Calculated properties

Q: What does a calculation of effective masses (r2SCAN on HSE06's structure, without spin-orbit coupling) give for AlLiN₄Si₂ (space group Pc, No. 7)?
A: The energy of the lowest opposite-spin conduction state above the conduction band minimum is 0.00 eV, the energy of the next band above the CBM at the same k-point, relative to the CBM is 0.84 eV, the minimum VB1–VB2 splitting over states near the VBM is 0.03 eV, the hole effective mass in the lightest direction is 0.87 m0, the largest principal effective mass of holes is 3.05 m0 and the splitting between the spin-up and spin-down valence band maxima is 0.00 eV.

Q: What does r2SCAN give for AlBaLiTe₃ (space group Cmcm, No. 63)?
A: The atomic volume is 31.9 A^3/atom.

Q: What does r2SCAN give for HgLaPt₄ (space group F4̄3m, No. 216)?
A: The formation energy per atom is -0.86 eV atom⁻¹.

Task: estimate the r2SCAN+rVV10 result for GeNNa (space group P6₃mc, No. 186).
Answer: formation energy per atom -0.25 eV atom⁻¹

Q: What does r2SCAN give for CCaLa₈Ru₂₇Si₁₇ (space group Cm, No. 8)?
A: The atomic volume is 16.4 A^3/atom.

Q: What does r2SCAN+rVV10 give for SrY2Ga2O5S2 (space group I4/mmm)?
A: The density is 5.55 g/cc, the E_compound − E_competing phases is 105 meV atom⁻¹ and the atomization energy per atom is 5.81 eV atom⁻¹.

Task: estimate the HSE06 result for F₆N₂Zr₃ (space group P6̄2m, No. 189).
Answer: atomic volume 14.2 A^3/atom

Task: estimate the r2SCAN result for CuGa₂LiO₄ (space group P3̄m1, No. 164).
Answer: calculated lowest direct bandgap 2.70 eV

Q: What does r2SCAN give for the (110) FeMn₂N₃ surface (space group I4/mmm, No. 139)?
A: The E_surf is 0.84 J m⁻².

Q: What does r2SCAN+rVV10 give for Na7CuCl8 (space group Fm-3m)?
A: The atomic volume is 20.7 A^3/atom.

Q: What does HSE06 give for Ga₇O₁₂Rh (space group P1̄, No. 2)?
A: The formation energy per atom is -1.83 eV atom⁻¹.

Task: estimate the r2SCAN result for Ga2S3 (space group Iba2).
Answer: magnetization M 0.00 Bohr magnetons per atom

Task: estimate the r2SCAN result for a neutral O-site vacancy in As₈Hf₂LiO₃₂Sc₅ (space group I4̄2m, No. 121) (O-rich).
Answer: formation enthalpy 1.76 eV

Task: estimate the the study of a defect (r2SCAN, against HSE06's band edges, with one trapped carrier's self-interaction removed) result for a P dopant on a S site in Ag₃Al₅S₉ (space group P1, No. 1).
Answer: defect formation energy for a midgap Fermi level, minimized over the allowed atomic chemical potentials -0.38 eV

Task: estimate the r2SCAN result for Ca₂CdO₃ (space group C2/c, No. 15).
Answer: elastic shear modulus 70 GPa and E 177 GPa

Task: estimate the r2SCAN+rVV10 result for Bi₆CaS₉ (space group P3̄1m, No. 162).
Answer: formation energy per atom -0.57 eV atom⁻¹

Task: estimate the PBEsol result for PdSr₈ (space group Fm3̄m, No. 225).
Answer: Wulff-averaged surface energy 0.37 J m⁻², equilibrium crystal shape (ECS) flatness 1, elongation of the Wulff polyhedron 1 and E_form (5 nm NP) -0.012 eV atom⁻¹

Task: estimate the RPBE result for Co₂Ge₂TiW (space group I4̄2d, No. 122).
Answer: energy of nitrogen adsorption with the revised Perdew–Burke–Ernzerhof (RPBE) functional -1.19 eV

Q: What does r2SCAN give for Al₃Cu₂Ga₃S₉Te (space group P1, No. 1)?
A: The atomic volume is 21.1 A^3/atom.

Task: estimate the HSE06+D3 result for BrHInN (space group Pmn2₁, No. 31).
Answer: calculated E_gap 2.62 eV

Task: estimate the r2SCAN+rVV10 result for BaRu₂Sb₂ (space group P4/nmm, No. 129).
Answer: density 8.51 g/cc, atomization energy per atom 4.65 eV atom⁻¹ and N(E_F) 0.629 per eV per atom

Q: What does r2SCAN give for Ga₃MnNb₁₁O₃₆W (space group P1, No. 1)?
A: The bulk modulus K is 78 GPa.

Task: estimate the r2SCAN+rVV10 result for the (001) Cd₃ClHS₃ surface (space group Pm, No. 6) (remark: from the mean of two unlike faces).
Answer: electron affinity χ from a semilocal functional 4.72 eV and semi-local DFT ionization potential (IP) 6.79 eV

Q: What does r2SCAN give for TaIr (space group P4/mmm)?
A: The atomic volume is 15.8 A^3/atom.
Experimentally, TaIr (Pmma) has a volume of 15.47 Å³/atom (diffraction).